First-principles data

At the DFT-PBEsol level, orthorhombic Sc₂GaN₃ (scandium gallium nitride) [#71] shows a V/N of 11 Å³/atom.

At the PET-OMAD-S (machine-learned potential) level, cubic aluminum phosphide (+2% uniaxial deformation along [111]) shows a V/N of 21 Å³/atom.

At the DFT-PBEsol level, tetragonal intermetallic OsAl₂ [#139] (biaxially strained by +1% in the (110) plane) shows a Hill shear modulus of 143.3 GPa, an E_Hill of 342.4 GPa, a strain-induced change in total energy of 3.715 meV atom⁻¹, a half-trace of the in-plane stress tensor (compression negative) of 4.268 GPa and a Poisson's ratio (Voigt–Reuss–Hill average) of 0.195.

According to TPSS, B1 tantalum carbide has a V/N of 11 Å³/atom. Experiment gives it a volume of 11.04 Å³/atom (diffraction).

At the DFT-PBEsol level, B20 PtAl shows a V/N of 14 Å³/atom.

At the DFT-PBEsol level, In3STe2 [P-3m1] shows an average DOS within approximately ±0.2 eV of the Fermi level of 0.432 states/eV per atom, a Hill shear modulus of 13.49 GPa, an E_Hill of 37.18 GPa, an elastic stiffness c11 of 70.82 GPa, an elastic stiffness c12 of 43.54 GPa and an elastic stiffness c13 of 42.56 GPa.

According to MS2, hcp hafnium [#194] (under 1.5 GPa pressure) has an average DOS within approximately ±0.2 eV of the Fermi level of 0.729 states/eV per atom and an average band velocity magnitude at E_F of 3.890 10⁵ m/s.

At the LAK level, hexagonal La2O2S [P-3m1] (+0.8% biaxial strain in the (0001) plane) shows a calculated smallest valence-to-conduction band gap at the same k-point of 3.781 eV.